Simulation summary

Q: What does HSE06 give for BaZrN$_2$ (space group No. 129) (ε = +3% along [001], all other strain components zero)?
A: The computed lowest direct bandgap is 2.189 eV, the reciprocal of the direction-averaged inverse hole effective mass is 0.539 m₀, the strain energy is 6.025 meV per atom and the uniaxial stress (tension positive) is 3.579 GPa.
When unstrained BaZrN2 (P4/nmm) is measured, the smallest direct gap is 1.99 eV (298 K, diffuse reflectance).

Task: estimate the HSE06 result for TiPt2S3Se3 (space group R3).
Answer: computed lowest direct bandgap 1.661 eV

Task: estimate the HSE06 result for MgHg$_4$Zn$_3$Te$_8$ (space group No. 156).
Answer: computed lowest direct bandgap 0.830 eV

Task: estimate the HSE06+D3 result for C$_6$H$_4$BrNO$_3$ (space group No. 14) (under an applied pressure of 2 GPa).
Answer: computed lowest direct bandgap 2.208 eV and reciprocal of the direction-averaged inverse hole effective mass 1.236 m₀

Task: estimate the HSE06+D3 result for Hf$_2$Te$_3$SeCl$_4$ (space group No. 8).
Answer: computed lowest direct bandgap 1.307 eV

Task: estimate the optB88-vdW result for K$_2$HfHF$_5$ (space group No. 38) (under an applied pressure of 8 GPa).
Answer: computed lowest direct bandgap 5.543 eV

Task: estimate the HSE06 result for C$_5$H$_{12}$Cl$_2$N$_2$Pd (space group No. 19).
Answer: computed lowest direct bandgap 3.881 eV

Task: estimate the r2SCAN+D3(BJ) result for C$_{26}$H$_{20}$N$_2$O$_4$Se$_4$ (space group No. 15) (same cell size and shape as C$_{26}$H$_{20}$N$_2$O$_4$S$_4$).
Answer: computed lowest direct bandgap 1.280 eV